Calculated properties

With PBEsol+DMFT, we obtain for Co1 Hf1 Ni1 Zr1 (Amm2, #38) a largest persistent d-electron local moment in the paramagnet of 0.109 μB, an instantaneous d-shell moment (maximum over sites) of 1.429 μB and a quasiparticle mass enhancement factor m*/mb of 1.120.
With BEEF-vdW, we obtain for ordered Sb2Te0.5Se2.5 (Cm, #8) a lowest q = 0 optical phonon frequency ν_opt (minus sign if imaginary) of 32.77 1/cm.
Calculations on Au1 Ga1 S2 (R-3m, #166) with SG4 yield a calculated E_gap of 0.6 eV.
With HSE, we obtain for Au1 Co1 In4 (P4/mmm, #123) a lowest q = 0 optical phonon frequency ν_opt (minus sign if imaginary) of 75.52 1/cm.
Calculations on La3YTe4F4 (P2/m) with HSE yield a highest Gamma-point phonon wavenumber of the calculated cell of 402.3 1/cm.
Calculations on AgGa2AsSe2 (I-4m2) with PET-MAD-S 1.6 (machine-learned potential) yield a lowest q = 0 optical phonon frequency ν_opt (minus sign if imaginary) of 39.52 1/cm, an average κL at 300 K of 2.357 W/m·K, a κL (⊥ c, 300 K) of 2.923 W/m·K and an isotropic average of the lattice thermal conductivity tensor at 300 K in the absence of isotopic disorder of 2.379 W/m·K.
Calculations on Cd2 K1 Rb1 Sb2 (P-3m1, #164) with r²SCAN yield a volume per atom of 36 Å3/atom.
When unstrained Pt1 V1 (P4/mmm) is measured, the volume is 14.08 Å³/atom (diffraction). Calculations on Pt1 V1 (P4/mmm, #123) (under biaxial strain of -1% in the (001) plane) with PET-OMat-S (machine-learned potential) yield a volume per atom of 14 Å3/atom.
Calculations on Br1 Fr2 I3 Tl2 (Pm, #6) ([001] axis strained uniaxially by -1%) with r²SCAN (remark: without LO-TO splitting) yield an ω_max(Γ) of 72 1/cm.
Calculations on Al1 B1 Ga1 P3 (P3m1, #156) (at 4 gigapascals) with r²SCAN yield a lowest q = 0 optical phonon frequency ν_opt (minus sign if imaginary) of 82.01 1/cm, an average κL at 300 K of 36.13 W/m·K, a κL (⊥ c, 300 K) of 39.76 W/m·K, a κL along the c axis at 300 K of 28.86 W/m·K and an isotropic average of the lattice thermal conductivity tensor at 300 K in the absence of isotopic disorder of 37.38 W/m·K.
With GGA-PBEsol, we obtain for C2 Nb2 Ta1 W1 (P3m1, #156) a basal-plane ρλ of 14.74 10⁻¹⁶ Ω m², an out-of-plane (c-axis) ρλ product of 13.39 10⁻¹⁶ Ω m², a ν_VRH of 0.284, a longitudinal sound speed in the polycrystalline material of 6.104 km/s, a polycrystalline transverse sound velocity of 3.351 km/s and a θD from the mean sound velocity of 468.7 K.
With LDA, we obtain for B1 In1 P1 Sb1 (Pmm2, #25) an E_f of 0.0 eV per atom.